With LDA, we obtain for trigonal TiSi7C8 [P3m1] (-4.5% biaxial strain in the (0001) plane, other dimensions held) a harmonic mean of the directional hole effective masses of 0.879 m_e, a total energy per atom referenced to zero strain of 87.48 meV/atom and an average in-plane normal stress (+ tensile, − compressive) of -32.32 GPa.
Calculations on BC8 Sn with GGA-PBEsol yield a mean atomic volume of 33 Å³ per atom. Experiment gives Sn (I41/amd) a volume of 27.05 Å³/atom (diffraction).